Measurements on SnTe (Fm-3m) find a formation enthalpy of -60.67 kJ/mol (298 K, mass spectrometry of the vapour). At the PBEsol+SOC level, SnTe (P6₃/mmc) (remark: doubtful: it includes the strain energy of another functional's geometry) shows a formation energy from the elements of -0.2 eV per atom.